Ca1 Mg1 Si1 (space group P2_1/m); HSE; calculated minimum direct band gap: 0.46 eV; calculated fundamental gap including spin–orbit effects: 0.46 eV; calculated direct band gap with SOC: 0.46 eV [experimental value: Ca1 Mg1 Si1 (Pnma): band gap 0.26 eV (photoemission)]
cubic Ni3B7O13Cl boracite; HSE; calculated minimum direct band gap: 4.64 eV
O24 P6 Sn1 Ti4 (space group R-3); HSE; calculated minimum direct band gap: 3.97 eV; calculated fundamental gap including spin–orbit effects: 3.94 eV; calculated direct band gap with SOC: 3.96 eV
MnF2·2H2O (space group C2/m); HSE; calculated minimum direct band gap: 5.24 eV